With hybrid DFT (HSE06), we obtain for Cd2TeSe in I-42d a mean atomic volume of 32.0 Å^3/atom.
With HSEsol, we obtain for lanthanum yttrium magnesium oxide (LaYMgO<sub>4</sub>) in I4mm, tetragonal a mean atomic volume of 13.1 Å^3/atom.
With r2SCANh, we obtain for Ti5Sn17Sb2O48 in C2 a mean atomic volume of 11.6 Å^3/atom.
Calculations on potassium hafnium tantalum carbide (KHf<sub>2</sub>Ta<sub>7</sub>C<sub>9</sub>) in P4/mmm, tetragonal with DFT (r2SCAN) yield a mean atomic volume of 12.8 Å^3/atom.
Calculations on Cs2AgSbTe4 in Fddd with r2SCAN+rVV10 yield a mean atomic volume of 42.5 Å^3/atom.
With DFT (r2SCAN), we obtain for Ac<sub>2</sub>AsN in P2<sub>1</sub>/m, monoclinic a mean atomic volume of 28.0 Å^3/atom.
Calculations on K<sub>2</sub>SbOF<sub>5</sub> in P4nc, tetragonal with r2SCAN+rVV10 yield a mean atomic volume of 16.6 Å^3/atom.
With DFT (r2SCAN), we obtain for calcium nickel arsenide (CaNiAs<sub>2</sub>) in Cmcm, orthorhombic a mean atomic volume of 18.7 Å^3/atom.
With r2SCAN+rVV10, we obtain for lanthanum osmium boride (LaOs<sub>2</sub>B<sub>2</sub>) in Fddd, orthorhombic a mean atomic volume of 15.3 Å^3/atom.
Calculations on gallium(II) sulfide in P4<sub>2</sub>/m, tetragonal with r2SCAN+rVV10 yield a mean atomic volume of 33.8 Å^3/atom. As measured, GaS (P63/mmc) has a volume of 21.57 Å³/atom (diffraction).
With DFT (r2SCAN), we obtain for intermetallic Fe<sub>4</sub>Co<sub>3</sub> in R-3m, rhombohedral a mean atomic volume of 11.4 Å^3/atom.
Calculations on KCaGd2ScHfO8 in P-421m with DFT (r2SCAN) yield a mean atomic volume of 14.4 Å^3/atom.
With r2SCAN+rVV10, we obtain for barium calcium arsenide (Ba<sub>2</sub>CaAs<sub>4</sub>) in Fdd2, orthorhombic a mean atomic volume of 30.4 Å^3/atom.
Calculations on KLi3Mg4V4Si16O48 in P-1 with DFT (r2SCAN) yield a mean atomic volume of 12.4 Å^3/atom.
With DFT (r2SCAN), we obtain for RbTl3V2O7 in P-3m1 a mean atomic volume of 18.5 Å^3/atom.
Calculations on CdIn2Se4 in P-42m with r2SCAN+rVV10 yield a mean atomic volume of 28.6 Å^3/atom.